Simulation summary

Compound & Symmetry & System & expt. & Theory & Remark & Result \\
\hline
CoNi$_{3}$V$_{8}$ & Pm$\bar{3}$m, #221 & - & - & PW91 & - & near-Fermi-level density of states (DOS, window half-width ≈ 0.4 eV) 1.741 states/eV per atom; maximum spin magnetic moment on a single atom 0.000 μB \\
Eu$_{4}$Ta$_{2}$O$_{9}$ & P$\bar{3}$m1, #164 & - & - & PBE+U & - & volume 15.7 Å³/atom \\
Na5LiS6 & Amm2 & at 2 GPa & - & HSE06@PBE & - & computed VBM–CBM gap 1.72 eV \\
HfSnO$_{4}$ & Cmmm, #65 & -1% uniaxial strain along [001] & - & PET-OMat-S (machine-learned potential) & - & volume 12.6 Å³/atom \\
CuAl & P$\bar{6}$m2, #187 & -2.25% uniaxial strain along [0001], other dimensions held & - & DFT (PBEsol) & - & near-Fermi-level density of states (DOS, window half-width ≈ 0.2 eV) 0.248 states/eV per atom; average band velocity magnitude at E$_{F}$ 8.368 10⁵ m/s \\
magnetite (Fe3O4) & Fd-3m & - & formation enthalpy = -1117.1 kJ/mol (magnetite, 298 K) & DFT (PBE) & not the ground state & formation energy from the elements -1.08 eV/atom \\
AlGaO$_{3}$ & R32, #155 & - & - & DFT (PBE) & - & volume 9.5 Å³/atom \\
MgZn$_{2}$O$_{3}$ & Imm2, #44 & at 10 GPa & - & DFT (PBE) & - & volume 11.5 Å³/atom \\
GeSi2 & P-3m1 & +1% biaxial strain in the (0001) plane & - & GFN1-xTB (tight binding) & - & softest optical mode frequency at q = 0 (negative if unstable) 61.42 cm^-1 \\
Nb$_{2}$S$_{3}$Se & - & nanosheet, on the lattice of Mo2S3Se & - & DFT (r2SCAN) & - & computed VBM–CBM gap 0.00 eV \\
LaLuAl$_{2}$O$_{6}$ & P$\bar{3}$m1, #164 & - & - & DFT-LDA & - & computed lowest direct band-gap energy E$_{dir}$ 3.901 eV \\
B6NSb5 & P3m1 & - & - & DFT-LDA & - & volume 15.9 Å³/atom \\
K$_{2}$S$_{3}$ & Cmc2$_{1}$, #36 & +1.5% biaxial strain in the (001) plane & unstrained K2S3 (Cmc21): volume = 27.08 Å³/atom (diffraction) & PET-OMAD-S (machine-learned potential) & - & volume 26.6 Å³/atom \\
WN & P$\bar{6}$2m, #189 & - & - & DFT (r2SCAN) & - & computed VBM–CBM gap 0.00 eV \\
MnFeNi$_{2}$ & Pmmm, #47 & +2.25% shear strain between [001] and [010] & - & MEAM (force field) & - & E$_{strain}$ 1.431 meV per atom; stress in shear 1.757 GPa \\
InAlN$_{2}$O$_{8}$ & C2, #5 & - & - & DFT (PBE) & - & In-site bond length averaged over the 4 nearest neighbours 2.139 Å \\
KLiBi2O6 & R3 & - & - & DFT (PBEsol) & - & theoretical density 6.792 g/cm³; mean nearest-neighbor separation 2.146 Å; a-axis length 5.735 Å; c-axis length 14.42 Å; K-site bond length averaged over the 6 nearest neighbours 2.694 Å \\
Al$_{3}$As$_{2}$Sb & P3m1, #156 & -0.5% biaxial strain in the (0001) plane & - & DFT-LDA & - & effective mass of electrons 0.20 m0 \\
CdTe & P63mc & - & CdTe (zincblende, F-43m): formation enthalpy = -22.1 kcal/mol & DFT (PBEsol) & - & formation energy from the elements -0.38 eV/atom \\
CaC2-type BaO$_{2}$ & - & - & - & r²SCAN+rVV10 & - & computed lowest direct band-gap energy E$_{dir}$ 2.634 eV \\
In$_{3}$Al$_{2}$As$_{2}$Sb$_{3}$ & R3m, #160 & - & - & hybrid DFT (HSE06) & - & computed VBM–CBM gap 0.00 eV \\
N-melilite (Y$_{2}$Si$_{3}$N$_{4}$O$_{3}$) & - & - & - & DFT (PBE) & - & single-crystal elastic constant C33 268.4 GPa; single-crystal elastic constant C44 74.70 GPa; Poisson's ratio from the Hill-averaged bulk and shear moduli 0.255; speed of sound (longitudinal, polycrystalline) 8.094 km/s; speed of sound (shear waves, polycrystal) 4.641 km/s; elastic Debye temperature θ$_{D}$ 670.1 K \\
Cs$_{2}$AgYF$_{6}$ & Fm$\bar{3}$m, #225 & - & - & DFT-LDA & - & mean electronic dielectric constant ε$_{∞}$ 2.661; long-wavelength index of refraction (isotropic average) 1.631; refractive index difference n$_{e}$ − n$_{o}$ 0.000 \\
AuGa3 & Fm-3m & - & - & PBE+D3(BJ) & - & formation energy from the elements -0.04 eV/atom \\